Computed values

We ran r2SCAN meta-GGA on Ti3N2F2 (R-3m) and found that its cell volume per atom is 10.8 Å^3/atom.
When K2Nb6P3S6 (P-62m) is calculated with r2SCAN meta-GGA, the cell volume per atom is 19.7 Å^3/atom.
We ran r2SCAN meta-GGA on Ba2CdHfO5 (Pnma) and found that its cell volume per atom is 16.7 Å^3/atom.
When Al4CO4 (Cmc21) is measured, the volume is 12.46 Å³/atom (diffraction). We ran r2SCAN meta-GGA on aluminum tetraoxycarbide (Al₄CO₄) (Cc) and found that its cell volume per atom is 11.8 Å^3/atom.